1. Cd3Zn3O2Te4 (space group Cm): r2SCAN volume 25.7 Å3/atom
2. 1T-palladium diselenide (space group P-3m1, #164): rVV10 min. optical phonon freq. at Γ (imag. as negative) 106.6 cm^-1
3. BeCdSi2Bi4 (space group I-4, #82): SG4 volume 29.6 Å3/atom
4. Zr2TiIr2In3 (space group Amm2): BLYP (remark: doubtful) density of states N(E) averaged over approximately EF ± 0.2 eV 0.384 states/eV per atom
5. BiSbAlS4Br (space group Cm, #8), (001)-plane biaxial strain: -2.4%: B1WC calculated electronic band gap 2.22 eV
6. Mg3HgS3Se (space group Cm, #8): r2SCAN enthalpy of formation -1.26 eV/atom
7. GaAl2P3 (space group P3m1): HSEsol calculated lowest direct bandgap 2.945 eV
8. gallium niobate (space group F-43m, #216): r2SCANh calculated electronic band gap 6.44 eV
9. Sr2Sn (space group Fm-3m, #225): PET-OMAD-S (machine-learned potential) bulk modulus B 27 GPa
10. MgSc2HfN4 (space group P2/m), +3% uniaxial strain along [100], other dimensions held: optB88-vdW density of states N(E) averaged over approximately EF ± 0.2 eV 0.031 states/eV per atom
11. Sn2CN4 (space group Aea2, #41): LAK calculated electronic band gap 2.36 eV
12. Cd3HgZn2Te5Se (space group Cm, #8): PBEsol enthalpy of formation -0.36 eV/atom
13. MgIn2PbCl6 (space group R3, #146): PBEsol (remark: without LO-TO splitting) top zone-centre optical mode 259 cm^-1
14. CsCl-type CoGa, +4.5% shear, axes [001] and [110]: AM05 density of states N(E) averaged over approximately EF ± 0.2 eV 0.696 states/eV per atom, average electron speed at the Fermi level 2.691 10⁵ m/s, E_strain 9.528 meV atom⁻¹, σ_shear 5.932 GPa
15. rock salt cadmium oxide, (110)-plane biaxial strain: -2.25%: r2SCAN density ρ 8.357 g/cm3, average nearest-neighbor distance 2.300 angstrom, shortest center-to-vertex distance in the O coordination polyhedron 2.300 angstrom, first-shell O bond distance (max.) 2.356 angstrom, lattice strain Δd/d0 of the (110) planes 2.489 % [observed: unstrained CdO (cubic, Fm-3m): density = 8150 kg/m³, or 8.15 g/cm³ (298 K)]
16. MgZr3 (space group I4/mmm, #139), (001)-plane biaxial strain: -0.75%: PBEsol volume 21.4 Å3/atom
17. ScInW2O8 (space group P-3m1, #164): HSE06 enthalpy of formation -2.33 eV/atom
18. wolframite-type indium niobate: r2SCAN (remark: without LO-TO splitting) top zone-centre optical mode 807 cm^-1 [observed: highest zone-centre phonon = 817 cm⁻¹ (powder, Raman spectroscopy)]
19. CdSnAs2 (space group P-4m2): LDA volume 27.0 Å3/atom
20. SrCaBiI (space group R3m, #160): PET-OMAD-S (machine-learned potential) min. optical phonon freq. at Γ (imag. as negative) 47.99 cm^-1
21. TiAuIn2 (space group P4/mmm, #123), [001] axis strained uniaxially by -2.4%: HSE12s+SOC volume 18.9 Å3/atom
22. Sn3Ge3Si2 (space group Pmm2, #25): PET-OMat-S (machine-learned potential) volume 27.4 Å3/atom
23. rubidium calcium hydride (space group Pm-3m, #221): SCAN calculated electronic band gap 3.75 eV
24. TiSnTaSe6 (space group P3m1, #156), (10-10)-plane biaxial strain: -2%: rVV10 volume 23.5 Å3/atom